Calculated properties

PBE run on Ta-Nb-Al compound Ta2NbAl6 (C222) finished: volume per atom = 17 Å3/atom
r²SCAN+D3(BJ)-ATM run on Ca3Ag3PAs2 (P-6) finished: volume per atom = 21 Å3/atom
TPSS run on TiNbAlC (P-6m2) finished: volume per atom = 14 Å3/atom
PET-OMat-S (machine-learned potential) run on RuFe3Si4 (R3) finished: volume per atom = 12 Å3/atom
rVV10 run on Cr2AsBr (P3m1), at 4 GPa finished: volume per atom = 19 Å3/atom
LDA run on Au-Zr compound AuZr2 (I4/mmm) finished: volume per atom = 20 Å3/atom; vs experimental value: volume = 20.52 Å³/atom (diffraction)
PBEsol run on titanium niobium silicide (TiNbSi2) (Immm), +0.5% biaxial strain in the (001) plane finished: volume per atom = 15 Å3/atom
PBEsol run on MnCdNF (P-6m2), at 5 GPa finished: volume per atom = 14 Å3/atom